Formula; Symmetry; Theory; Bulk modulus [GPa]; expt.
cubic Hf3N4; I-43d, #220; OFR2; 251; bulk modulus 227 GPa (powder, compression measurements)
half-Heusler ZrCoSb; F-43m; r2SCAN+D4; 149; bulk modulus 135 GPa
C-type Lu2O3; -; RPBE; 137; bulk modulus 144 GPa (powder, equation of state)
cubic EuF2; -; revPBE; 57; bulk modulus 64.4 GPa (fluorite, single crystal, 300 K, adiabatic, from single-crystal constants, ultrasonic pulse)
NaMgF3; Pnma, #62; r²SCAN; 78; bulk modulus 75.6 GPa (single crystal, Brillouin scattering)
tetragonal CaWO4; -; HSEsol; 85; bulk modulus 80.54 GPa (tetragonal, 293 K, Hill average of measured adiabatic single-crystal elastic constants)
NASICON-type RbTi2(PO4)3; -; revPBE+D3, Reuss's bound, as under hydrostatic pressure; 107; bulk modulus 104 GPa (R-3c, single crystal, high-pressure single-crystal XRD)
zircon-type YCrO4; -; r2SCAN+U; 138; bulk modulus 136 GPa (zircon, powder, 300 K, high-pressure XRD)
Cd2SiO4; Fddd, #70; r2SCAN+D3; 134; bulk modulus 119.2 GPa (single crystal, 298 K, single-crystal X-ray diffraction in a diamond-anvil cell to 9.51 GPa)
rock-salt CsF; -; r²SCAN; 26; bulk modulus 23.89 GPa (NaCl structure, 298 K, from single-crystal elastic constants)
Ni3Si; Pm-3m; revPBE+D3; 245; -
CsH2PO4; P21/m; PBE0, Reuss's bound, as under hydrostatic pressure; 20; -
ilmenite FeTiO3; -; r2SCAN+D3; 206; bulk modulus 181 GPa (powder, synchrotron X-ray diffraction in a multi-anvil press)
K2Mg(CO3)2; R-3m, #166; PET-MAD, Reuss's bound at 300 K, on a structure that the potential relaxed and DFT didn't; 48; bulk modulus 57 GPa (single crystal, synchrotron single-crystal XRD in a diamond-anvil cell)
rutile MgF2; P42/mnm; B3LYP; 99; bulk modulus 99.1 GPa
Tl3AsSe3; R3m, #160; HSE06+D3; 27; -